crystal & symmetry & system & experimental value & method & remark & highest Γ-point phonon frequency [cm-1] \\
\hline
Au3Bi2H3La3Sb & R3 & - & - & DFT-PBEsol & without LO-TO splitting & 1387 \\
CsHO & Cmc2_1 & -1.5% (001) biaxial strain & - & DFT-PBEsol & without LO-TO splitting & 3311 \\
CuGa3Ge2Mg3 & P-62m & - & - & MACE-MPA-0 (machine-learned potential) & without LO-TO splitting & 206 \\
CdHgSe4Zn2 & Cm & under uniaxial strain of +2% in the [100] direction, other dimensions fixed & - & PET-MAD-S 1.6+D3(BJ) (machine-learned potential) & without LO-TO splitting & 208 \\
Cl6MgRbRh & P312 & - & - & DFT-r2SCAN & without LO-TO splitting & 334 \\
Cd4HgTe5 & I-4 & - & - & PET-OMAD-S (machine-learned potential) & without LO-TO splitting & 154 \\
BCu6Sn2 & Fm-3m & - & - & DFT-PBEsol & without LO-TO splitting & 519 \\
As4BeCdGe2 & I-42m & - & - & DFT-PBEsol & without LO-TO splitting & 514 \\
CZTS (Cu2ZnSnS4) & I-4 & -2.4% (001) biaxial strain & unstrained Cu2ZnSnS4 (I-4): highest zone-centre phonon 352 cm⁻¹ (single crystal, polarised Raman scattering) & DFT-PBEsol & without LO-TO splitting & 349 \\
CuP3Si2 & Imm2 & - & - & PET-OMat-S+D3(BJ) (machine-learned potential) & without LO-TO splitting & 532 \\
CdZn3S4 & P-4m2 & - & - & HSE12+SOC & without LO-TO splitting & 332 \\
GdTaO4 & P2/c & -1% biaxial strain in the (001) plane & - & PET-OMat-S (machine-learned potential) & without LO-TO splitting & 788 \\